iron oxyfluoride (FeOF) (Pnma) by r2SCAN+U → bulk modulus divided by modulus of rigidity 2.69, longitudinal elastic wave velocity (v_l) 6.09 km/s, transverse sound velocity 3.04 km/s, average elastic wave velocity v_m 3.41 km/s, θ_D 443 K, minimum lattice thermal conductivity 1.3 W/(m·K)
AlZnV2 (P4/mmm) by r2SCAN with spin–orbit coupling → magnetic anisotropy energy density 0.31 MJ/m³, magnetocrystalline anisotropy energy 0.055 meV per magnetic atom
AgCrTiS4 (P2/m) by DFT-r2SCAN → DOS effective mass m_d* of the conduction band 1.2 m_e, effective density of states at the conduction band edge at 300 K 3.4e+19 cm⁻³, spacing of the two lowest conduction bands in the spin channel of the CBM 0.04 eV, valence-band hole effective mass 0.35 m_e, hole DOS effective mass 0.42 m_e, effective density of states at the valence band edge at 300 K 6.8e+18 cm⁻³
CoLa2Ge2 (C2/m) by DFT-r2SCAN → E_form -0.68 eV atom⁻¹
GaPt3Pd (Cmcm) by DFT-r2SCAN → L* value 83, a* (CIELAB colour) 0.00, CIELAB b* 3, C* 3
Rh5MoNb4 (Pmmm) by DFT-r2SCAN → elastic stiffness constant C44 118 GPa, elastic stiffness constant C55 31.1 GPa, elastic stiffness constant C66 118 GPa
ordered Mg0.5Zn0.5Se (Pmc21) by r2SCAN+rVV10 → electron effective mass along [100] 0.16 m_e, electron effective mass m_e* along the c direction 0.19 m_e, effective mass of electrons along the crystallographic b axis 0.20 m_e
TaNbWMo3 (P21/m) by DFT-r2SCAN → small-sphere absorption in water over the 400–700 nm range 11 μm²/μm³, small-sphere absorption in water over the 700–1350 nm range 3.9 μm²/μm³
Sr2YNbO6 (Fm-3m) by DFT-r2SCAN → calculated VBM–CBM gap 3.55 eV [expt.: Sr2YNbO6 (P21/c): band gap = 3.9 eV (powder, diffuse reflectance)]
Mn3KCs2F12 (C2/c) by DFT-HSE06 → size of the largest magnetic moment inside any manganese atomic sphere 3.28 Bohr magnetons
IrNiCr2 (P4/mmm) by DFT-r2SCAN → compression modulus 197 GPa
hexagonal PbPt by DFT-r2SCAN → EFG V_zz (Pb) 20.6 ×10²¹ V/m², asymmetry parameter η of the Pb EFG tensor 0.00
ThNaKCl6 (P-31c) by r2SCAN+rVV10 → NN Th–Cl separation 2.69 Å, NN Na–Cl separation 2.78 Å, NN K–Cl separation 3.10 Å
BaAg2IrBr8 (P-1) by r2SCAN+rVV10 → number of electrons in occupied 4d states per Ag atom 9.8, occupied Ag 4d band center relative to the Fermi level -2.71 eV, number of electrons in occupied 5p states per Ba atom 6.0, occupied Ba 5p band center relative to the Fermi level -12.28 eV, number of electrons in occupied 5d states per Ir atom 7.5, occupied Ir 5d band center relative to the Fermi level -2.54 eV
ZrPtBa2O6 (Fm-3m) by DFT-r2SCAN → Bader partial charge averaged over Ba sites 1.58 e, Bader partial charge averaged over Pt sites 1.65 e, Bader partial charge averaged over Zr sites 2.59 e, Bader partial charge averaged over O sites -1.23 e
CaGa2Se4 (Cccm) by DFT-HSE06 → calculated VBM–CBM gap 2.68 eV